marcasite-type ruthenium diantimonide, (010) surface plane, 6.7 Å film / PBEsol / specific surface energy: 1.3 J m-2
ordered Ga₀.₇₅Al₀.₂₅P₀.₇₅As₀.₂₅ [#8], (010) surface plane, 5.9 Å film / PBEsol / computed band-gap energy: 0.4 eV
ordered ZnS₀.₇₅Se₀.₂₅ [#156], point defect V_S⁰ (site 1 of 3), 32-atom cell / r2SCAN / computed max. energy gap near EF: 1.555 eV / computed E_gap (HOMO-LUMO): 1.555 eV
C54 titanium disilicide, (001) surface plane, 10.7 Å film / r2SCAN / density of electronic states g(E) within roughly 0.2 eV on either side of the Fermi level: 0.538 states/eV per atom
face-centered cubic cobalt metal, (111) surface plane, 12.2 Å film / PBE / total magnetic moment per atom: 1.7 μ_B/atom
Bi₃Sb [#225] / PET-OMat-S (machine-learned potential) (remark: doubtful: the cell and its end members may not have kept one structure) / ΔH_mix from the Im3̄m end members Sb and Bi: -4.482 meV/atom
Hf₂CSn MAX phase, point defect Sn_Hf⁰, 32-atom cell / SCAN / density of electronic states g(E) within roughly 0.4 eV on either side of the Fermi level: 0.310 states/eV per atom
fcc platinum, (001) surface plane, 13.9 Å film / PBE / density of electronic states g(E) within roughly 0.2 eV on either side of the Fermi level: 1.983 states/eV per atom
ordered CdS₀.₅Se₀.₅ [#160], point defect N_S, 1 in 7 / PBEsol / substitution energy E_sub: 3.6 eV
YIn₂N₃ [#71], (010) surface plane, 4.8 Å film / PBE+rVV10L / computed band-gap energy: 0.5 eV
GeSiO4 [Pmn21], (100) surface, 5.6 Å film / PBE0@PBE / electron affinity (EA): 4.3 eV
Pt₃In₅Ga [#119] / PBE / a-axis lattice constant: 4.536 angstrom / c: 19.20 angstrom / calculated density: 10.33 g/cm³ / mean distance to the closest neighbouring atom: 2.756 angstrom / shortest interatomic distance: 2.714 angstrom
PdNiGe [#31], (100) surface plane, 5.8 Å film / r2SCAN (remark: doubtful: it includes the strain energy of another functional's geometry) / specific surface energy: 1.4 J m-2
low-temperature Ni₃Sn₂, (001) surface plane, 12.3 Å film / PBE / mean distance to the closest neighbouring atom: 2.541 angstrom / slab thickness d between the centres of the outermost atoms: 10.77 angstrom / shortest interatomic distance: 2.441 angstrom
WGeSi [#63], (100) surface plane, 6.9 Å film / PBEsol / mean distance to the closest neighbouring atom: 2.541 angstrom / slab thickness d between the centres of the outermost atoms: 4.998 angstrom / shortest interatomic distance: 2.499 angstrom
Al₆As₃SbP₂ [#8] / MACE-MPA-0+D3(BJ) (machine-learned potential) / G_Hill: 36.40 GPa / modulus of elasticity (Hill average): 95.97 GPa / highest zone-center phonon frequency of the computed cell: 413.7 cm⁻¹ / energy of mixing ΔE_mix (reference states: Al₂AsSb and Al₂AsP, both in space group R3m): -0.922 meV/atom
ordered InP₀.₇₅As₀.₂₅ [#1], point defect Pb_In (site 1 of 4), 1 in 16 / SevenNet-l3i5 (machine-learned potential) / substitution energy E_sub: 0.8 eV
copper monoxide [#131], (101) surface plane, 5.0 Å film / PBEsol / specific surface energy: 0.6 J m-2
Co₂HfSi₂ [#139], (100) surface plane, 5.5 Å film / r2SCAN / density of electronic states g(E) within roughly 0.2 eV on either side of the Fermi level: 0.945 states/eV per atom
tin(IV) oxide [#154] / SevenNet-0 (machine-learned potential) / cell volume per atom: 18 Å3/atom [observed: SnO2 (P42/mnm): volume = 11.91 Å³/atom (diffraction)]
ordered Sc₀.₅In₀.₅N, thin (112̄0)-oriented layer, about 7 Å thick / HSEsol / computed band-gap energy: 2.3 eV
ordered Hg₀.₅Zn₀.₅Se [#156], (112̄0) surface plane, 8.3 Å film / PBEsol / electron affinity (EA): 4.4 eV
CdO [F-43m] / WC / bulk modulus K: 112 GPa [observed: CdO (Fm-3m): bulk modulus = 150 GPa (powder, high-pressure X-ray diffraction)]
boron monoarsenide [#187] / LDA / cell volume per atom: 18 Å3/atom [observed: BAs (F-43m): volume = 13.63 Å³/atom (diffraction)]
ordered PtS₀.₅SeTe₀.₅ [#156], point defect As_S, 1 in 4 / PBE+D3(BJ) / a-axis lattice constant: 3.809 angstrom / c: 9.582 angstrom / average distance from the dopant site to its 3 nearest neighbors: 2.536 angstrom / relative change in mean atomic volume: 0.644 %
η-carbide-type Zr₄Pd₂O / SCAN (remark: doubtful) / density of electronic states g(E) within roughly 0.4 eV on either side of the Fermi level: 0.879 states/eV per atom
HgZnSeTe [Pmm2] / LDA / computed E_gap (HOMO-LUMO): 0.000 eV
Li11Mg [P-6m2], neutral Li vacancy (site 2 of 6), 48-atom cell / PBE / density of electronic states g(E) within roughly 0.4 eV on either side of the Fermi level: 0.457 states/eV per atom
GaAl5PSb2As3 [Pm] / PET-OMat-S (machine-learned potential) / bulk modulus K: 60 GPa
ordered Ga₀.₂₅Al₀.₇₅N [#156], point defect V_Ga⁰, under +3% of biaxial strain in the (0001) plane, 32-atom cell / LDA (remark: doubtful: the moment doesn't fit the electron count, so bands are partly filled on this k-mesh) / net μ_spin per cell: 2.115 μB / max. atomic spin moment ms: 0.679 μB
HfZr₂Ti₃N₆ [#12] / r2SCAN / a-axis lattice constant: 9.895 angstrom / b lattice parameter: 4.431 angstrom / c: 6.255 angstrom / calculated density: 7.507 g/cm³ / mean distance to the closest neighbouring atom: 2.195 angstrom / conventional unit cell angle β: 108.3 °
Lu₃AlO₆ [#148] / PBE / directional harmonic mean hole mass ⟨1/mh*⟩⁻¹: 2.042 mₑ